DFT-LDA run on TiO2(B) (space group C2/m), -1.5% biaxial strain in the (001) plane finished: average volume per atom = 11.3 Å^3/atom; vs observed: unstrained TiO2 (P42/mnm): volume 10.39 Å³/atom (300 K, diffraction)